MgLi2O2 [P-3m1] was studied in LDA, where its formation enthalpy equals -2.52 eV atom⁻¹. In2ScYN4 [#119] was studied in LDA (remark: doubtful: it includes the strain energy of another functional's geometry), where its formation enthalpy equals -1.09 eV atom⁻¹. MoNbTi2N4 [#65] was studied in PET-MAD-S 1.6 (machine-learned potential), where its formation enthalpy equals -1.33 eV atom⁻¹. Within PBEsol, Ga3P2As [#156] is found to have a formation enthalpy of -0.37 eV atom⁻¹. Within PBEsol, HfNb3N4 [P-6m2] is found to have a formation enthalpy of -1.44 eV atom⁻¹. Within PBEsol, half-Heusler CdLiN is found to have a formation enthalpy of -0.03 eV atom⁻¹. Within PBEsol, Ge2C [#141] is found to have a formation enthalpy of 0.59 eV atom⁻¹. SrZn2P2 [P-3m1] was studied in PET-OMat-S (machine-learned potential), where its formation enthalpy equals -0.70 eV atom⁻¹. Within SevenNet-0 (machine-learned potential), tetragonal lead(II) titanate (remark: doubtful: it relaxed to a cell whose proportions differ from the given one's by over 8%) is found to have a formation enthalpy of -2.36 eV atom⁻¹. In the lab, PbTiO3 (P4mm) shows a formation enthalpy of -286.5 kcal/mol (distorted CaTiO3 type, 298 K). MoTa [#221] was studied in optB88-vdW, where its formation enthalpy equals -0.19 eV atom⁻¹. A15 HgTi3 was studied in PET-OMAD-S (machine-learned potential), where its formation enthalpy equals -0.21 eV atom⁻¹. CuAgIrAl [#156] was studied in PBEsol, where its formation enthalpy equals -0.11 eV atom⁻¹. ZnSe [P63/mmc] was studied in PBE, where its formation enthalpy equals -0.39 eV atom⁻¹. Measurements on ZnSe (stilleite, F-43m) find a formation enthalpy of -163 kJ/mol, or -0.845 eV/atom. Within BLYP, anatase-type tin(IV) oxide is found to have a formation enthalpy of -1.59 eV atom⁻¹. In the lab, SnO2 (tetragonal, P42/mnm) shows a formation enthalpy of -580.7 kJ/mol (298 K). Within PBE, cubic CsO4Cl [F-43m] is found to have a formation enthalpy of -0.62 eV atom⁻¹. Measurements on CsO4Cl (orthorhombic, Pnma) find a formation enthalpy of -103.86 kcal/mol (298 K). Within PBEsol, In3PAsSb [Imm2] is found to have a formation enthalpy of -0.12 eV atom⁻¹. Pb2SSe [P3m1] was studied in revPBE, where its formation enthalpy equals -0.59 eV atom⁻¹. Within PBEsol, NbTi2CN2 [#107] is found to have a formation enthalpy of -1.40 eV atom⁻¹. ZnCa2N2 [#139] was studied in r2SCAN, where its formation enthalpy equals -0.89 eV atom⁻¹. In experiments on it, the formation enthalpy is -379 kJ/mol (298 K, calorimetry). D022 vanadium trialuminide was studied in PET-OMat-S (machine-learned potential), where its formation enthalpy equals -0.28 eV atom⁻¹. As measured, VAl3 (I4/mmm) has a formation enthalpy of -111 kJ/mol (at 298 K, by calorimetry). RhCuAg2 [P4/mmm] was studied in PBEsol, where its formation enthalpy equals 0.22 eV atom⁻¹. Within PET-OMat-S (machine-learned potential), CaBa2N2 [#139] is found to have a formation enthalpy of -0.29 eV atom⁻¹. Within PBE, ordered Zr0.25Ti0.75C [#221] is found to have a formation enthalpy of -0.84 eV atom⁻¹. Within PBEsol, ordered InP0.75Sb0.25 [#121] is found to have a formation enthalpy of -0.15 eV atom⁻¹. Within PBE+D3, boron monophosphide [#194] is found to have a formation enthalpy of 0.71 eV atom⁻¹. In the lab, BP (cubic, F-43m) shows a formation enthalpy of -29 kcal/mol (295 K, from violet phosphorus). γ-dimagnesium silicate was studied in PBEsol, where its formation enthalpy equals -2.88 eV atom⁻¹. As measured, it has a formation enthalpy of -2133.2 kJ/mol (γ (spinel), 298 K, assessed from calorimetry and phase equilibria). AlWHfC [#187] was studied in PET-OMAD-S (machine-learned potential), where its formation enthalpy equals -0.41 eV atom⁻¹. ordered Ta0.5Nb0.5C [#123] was studied in MACE-MPA-0 (machine-learned potential), where its formation enthalpy equals -0.59 eV atom⁻¹. Within PET-OMAD-S (machine-learned potential), Al2GaSb2As [#119] is found to have a formation enthalpy of -0.20 eV atom⁻¹. YLiSe2 [#166] was studied in PBEsol, where its formation enthalpy equals -1.72 eV atom⁻¹. Within PBE, B4PN3 [Cm] (remark: doubtful: it includes the strain energy of another functional's geometry) is found to have a formation enthalpy of -0.53 eV atom⁻¹. SnZnY [#194] was studied in PBEsol+SOC (remark: doubtful: it includes the strain energy of another functional's geometry), where its formation enthalpy equals -0.60 eV atom⁻¹.